DFT results

compound; symmetry; case; method; remark; result; observed
rock-salt indium mononitride; -; -; AM05; doubtful: the gap is so narrow that the bands may be crossed or inverted; calculated minimum direct band gap 0.874 eV; InN (P63mc): band gap 0.7 eV (photoluminescence)
Co₂PdTi; P4mm, no. 99; -; PBEsol; doubtful: it includes the strain energy of another functional's geometry; ΔH_f -0.2 eV per atom; -
yttrium(III) hydride; Fm3̄m, no. 225; -1.2% biaxial strain in the (001) plane; PBE; -; calculated band gap E_g 0.0 eV; unstrained YH3 (hexagonal, P-3c1): optical gap 2.63 eV
AlBN₂; R3m, no. 160; -0.5% uniaxial strain along [0001]; PBEsol; -; CBM effective mass 0.42 mₑ; -
C₂ScTa; Imma, no. 74; -; PET-OMAD-S (machine-learned potential); -; "G_VRH 172.0 GPa; Young's modulus E in the Hill approximation 414.3 GPa; ω_max(Γ) of the simulation cell 705.5 cm⁻¹; ΔE relative to the R3̄m configuration 23.37 meV atom⁻¹"; -
IrCuAl5; Cm; -; r²SCAN; -; ΔH_f -0.4 eV per atom; -
O₆RuSr₂Ti; P4/mmm, no. 123; -; PBE; -; "density of states within about 0.2 eV of the Fermi energy 0.349 states/eV per atom; near-E_F spin polarization 21.80 %; largest local spin magnetic moment μ_spin 0.375 μB"; -
K3NaS2O8; P-3m1; -; optB88-vdW; -; CBM effective mass 0.50 mₑ; -